Simulation summary

When the (100) face of spinel cobalt(II) chromite is calculated with the study of adsorption in HSE06 (starting from r2SCAN's structures), the ΔE_ads(H2O) at the HSE06 level is -1.62 eV.
When AlMn8Zr2Hf (P3m1) is calculated with r2SCAN meta-GGA, the net magnetic moment μ is 0.00 μB per atom.
When the (201) face of In3Ti9O2 (C2/m) is calculated with r2SCAN meta-GGA, the surface energy σ is 1.68 J m⁻².
When Cs_Cd in GaCdON (Pca2_1) is calculated with the study of a defect (r2SCAN, along one configuration coordinate), the defect luminescence FWHM at room temperature is 0.43 eV and the defect Huang-Rhys factor S is 11.4.
When 1T-Nb2CS2 is calculated with vdW-DF3-opt2, the layer exfoliation energy is 26.44 meV Å⁻².
When TiCo2Si (Fm-3m) is calculated with r2SCAN meta-GGA, the enthalpy of formation is -0.69 eV per atom. As measured, it has a formation enthalpy of -245.6 kJ/mol (powder, 298 K, high-temperature direct synthesis calorimetry).
When Hf4N3 (R3m) is calculated with r2SCAN meta-GGA, the volume per atom is 13.2 A^3/atom.
We ran r2SCAN meta-GGA on Ag4Cu3 (R-3m) and found that its volume per atom is 15.0 A^3/atom.